Calculated properties

Calculations on AgCd2 (Fm-3m) with r2SCAN meta-GGA yield a formation energy of 0.05 eV atom⁻¹. Calculations on a (100)-oriented surface of MgZn₂S₃ (#36) with r²SCAN+rVV10 yield a specific surface energy of 0.61 J m-2. With HSE06 hybrid DFT, we obtain for NaBi₅Nb₄O₁₈ (#8) a calculated minimum direct band gap of 4.14 eV. Experimentally, Na0.5Bi2.5Nb2O9 (alloy, Aurivillius, Cmc21) has an optical gap of 3.46 eV (ceramic, 298 K, Tauc-Lorentz gap, spectroscopic ellipsometry). With the study of doping limits (r²SCAN+rVV10, against HSE06's band edges), we obtain for CaGa2Te4 (I422) a p-type doping limit relative to the valence band maximum of 0.21 eV and an n-type Fermi-level pinning position below the conduction band edge of -0.249 eV. With HSE06 hybrid DFT, we obtain for UH₃CPO₅ (#2) a calculated minimum direct band gap of 4.67 eV. Calculations on Rb₂Pb₂Te₃ (#15) with r²SCAN+rVV10 yield a net magnetic moment μ of 0.00 μB/atom. Calculations on a (1-10)-oriented surface of BaSrLaBiO₆ (#2) with r2SCAN meta-GGA yield a specific surface energy of 0.92 J m-2. Calculations on a (10-10)-oriented surface of Zr₆CO₂ (#162) with r2SCAN meta-GGA yield a specific surface energy of 1.66 J m-2. With r2SCAN meta-GGA, we obtain for Sr₂CaI₆ (#136) (remark: no self-trapped carrier was found) a self-trapping energy of the electron polaron of 0.00 eV and a self-trapping energy EST of an electron polaron on a metal or metalloid atom of 0.00 eV. With a Pourbaix diagram (r²SCAN, with tabulated energies of ions and oxides), we obtain for Y2Ge5 (Pmmn) (pH: 7) a Gibbs free energy relative to the stable Pourbaix phases at 1.23 V and pH 7 of 6.19 eV atom⁻¹, a proportion of atoms other than O and H forming aqueous or gaseous species at 1.23 V and pH 7 of 43 % and a PBR based on oxygen-containing solid products (pH 7, 1.23 V) of 0.8. Calculations on W₂Al (#164) with r2SCAN meta-GGA yield a volume of 15.5 Å³/atom. Calculations on Cu₇Ge (#225) with r2SCAN meta-GGA yield a formation energy of 0.01 eV atom⁻¹. With r²SCAN (on a learned potential's structures, which DFT didn't relax again where its forces were small, with any size correction from that potential's own relaxations), we obtain for tetragonal BaO₂ (#139) a diffusion barrier of interstitial hydrogen along the most favourable path of 0.232 eV. Calculations on Ag₂ZnSiTe₄ (#82) with r²SCAN with spin-orbit coupling yield a r²SCAN-calculated overall uniaxial share of spin polarisation at the valence band edge of 50 %, a CB-edge spin splitting Δc from r2SCAN of 0.000 meV, a linear-in-k spin-splitting parameter of the conduction band edge from r²SCAN of 0.05 eV Å, a r2SCAN Rashba fraction of the CBM spin texture of 0.00 % and a r2SCAN VBM valley splitting of 0.000 meV. Calculations on Sr₆LaCr(BO₃)₆ (#148) with HSE06 hybrid DFT (remark: the magnetic order is undecided) yield a net magnetic moment μ of 0.09 μB/atom. Calculations on Cs₂Mo₄O₁₃ (#2) with r²SCAN+rVV10 yield a net magnetic moment μ of 0.00 μB/atom. Calculations on ZnReB₄C₁₆N₁₆ (#164) with r²SCAN+rVV10 yield a rigidity modulus of 9 GPa and a Young's modulus E of 24 GPa. With DD-r²SCANH with spin-orbit coupling, we obtain for Sr₂Ca₂Bi₂O (#139) a DD-r2SCANH minimum direct gap minus fundamental gap of 0.13 eV. Calculations on a (0001)-oriented surface of CoSn (#191) with r2SCAN meta-GGA yield a specific surface energy of 1.05 J m-2. With r2SCAN meta-GGA, we obtain for MgInF₅ (#15) (remark: without LO-TO splitting) an ω_max(Γ) of 595 cm-1. With r²SCAN+U, we obtain for Li₄Ni₂Si₃O₁₀ (#15) a mass density of 3.21 g/cc and a signed distance to the hull of all other phases (positive above) of 44 meV atom⁻¹. Calculations on NiVO₄ (#15) with r2SCAN meta-GGA yield a largest atomic magnetic moment of 0.89 μB, a μ_0M_s of 0.00 T and an energy of the lowest non-ferromagnetic order relative to the ferromagnetic state of -2 meV per magnetic atom. With r2SCAN meta-GGA, we obtain for the (1-10) surface of Bi8CuAl7(BO3)16 (P1) (remark: perhaps lowered by a distortion) a specific surface energy of 0.87 J m-2. With r2SCAN meta-GGA, we obtain for florenskyite (TiFeP) a net magnetic moment μ of 0.00 μB/atom.